Simulation summary

At the r2SCAN meta-GGA level, a Ti4Al2ON(10-11) slab in P-3m1, #164 shows a surface energy σ of 1.8 J/m^2.
As measured, ZrIrSb (F-43m) has a smallest direct gap of 1.9 eV (powder, diffuse reflectance) and an optical gap of 1.9 eV (diffuse reflectance). According to HSE06 hybrid DFT, ZrIrSb in F-43m, #216 has a calculated direct band gap of 2.59 eV, a calculated E_g (with SOC) of 1.92 eV, a mass density of 10.76 g/cc and a formation energy with respect to competing phases of -372 meV per atom.
According to r²SCAN+rVV10, Ag15In8Ga8MoTe16Se16 in P2, #3 has an E_form of -0.4 eV per atom.
According to r2SCAN meta-GGA, ZrCu2Zn3 in P6/mmm, #191 has an elastic shear modulus of 72 GPa and a modulus of elasticity in tension of 183 GPa.
Measurements on CdS (F-43m) find a band gap of 2.5 eV (β, zincblende). According to r²SCAN+rVV10, zinc blende CdS has a calculated direct band gap of 1.51 eV.
At the r2SCAN meta-GGA level, a Zn3Al6SiP4Se8(010) slab in P2, #3 shows a surface energy σ of 0.5 J/m^2.
According to r2SCAN meta-GGA, a NaNi2Ge2(001) slab in I4/mmm, #139 (spin-restricted) has a surface energy σ of 0.7 J/m^2.
At the r²SCAN+U level, Fe2P2O7 in P-1, #2 shows a bulk modulus B of 110 GPa.
According to r2SCAN meta-GGA, GeAs in Cmc21, #36 has an E_form of -0.1 eV per atom.
According to r²SCAN+rVV10, Ba2Pa2O7 in Fd-3m, #227 has a mass density of 7.30 g/cc, a formation energy with respect to competing phases of 48 meV per atom and a cohesive energy of 7.15 eV per atom.
At the r²SCAN+U level, LiSr6La2V3O16 in P-1, #2 shows a volume per atom of 13 Å3/atom.
At the r2SCAN meta-GGA level, BaPbHf2O6 in Fm-3m, #225 shows a bulk modulus B of 179 GPa.
According to r2SCAN meta-GGA, FeCo6Ni in P-6m2, #187 has a mass density of 9.00 g/cc, a formation energy with respect to competing phases of 91 meV per atom, a cohesive energy of 4.68 eV per atom and a DOS at the Fermi level of 0.69 per eV per atom.
At the HSE06 hybrid DFT level, Ba2As2O7 in P-1, #2 shows a magnetization M of 0.0 μB per atom.
At the r2SCAN meta-GGA level, TiMnSi in P-62m shows a maximum magnetic moment on an individual atom of 3.07 Bohr magnetons, a magnetization of 0.67 T, a magnitude of the spin polarization at the Fermi level of 29 % and an E(lowest non-FM order) − E(FM) of 80 meV per magnetic atom.
At the HSEsol level, Li8Sn11SBr32 in C2/m, #12 shows an E_form of -1.0 eV per atom.
According to r2SCAN meta-GGA, TlAg8V7F48 in P21/m, #11 (remark: the magnetic order is undecided) has a maximum magnetic moment on an individual atom of 0.53 Bohr magnetons, a magnetization of 0.00 T and an E(lowest non-FM order) − E(FM) of -1 meV per magnetic atom.
According to r²SCAN+rVV10, a ThSi(131) slab in Cmcm, #63 has an electron work function of 3.0 eV.
According to r²SCAN+D4, AlMo3Si2ON8H3 in Cm has an elastic shear modulus of 53 GPa and a modulus of elasticity in tension of 137 GPa.
According to PET-MAD, MgF2 in P2/m, #10 (temperature: 800) has a thermal expansion anisotropy (α_max − α_min along the cell axes) from 300 K to 800 K in MD with a universal potential of 58.9 ppm/°C.
At the r²SCAN+rVV10 level, ordered Ba0.5Ca0.5Te in P-3m1, #164 shows a mass density of 4.81 g/cc, a formation energy with respect to competing phases of 31 meV per atom and a cohesive energy of 4.35 eV per atom.
According to r2SCAN meta-GGA, Sc3GaO6 in R-3 has a bulk modulus B of 190 GPa.
According to r2SCAN meta-GGA, BaNb2O4 in P63/mmc, #194 has a volume per atom of 14 Å3/atom.
According to an optimally tuned hybrid with spin-orbit coupling, In8SeS5Cl6 in Cm has a calculated band gap of 2.0 eV.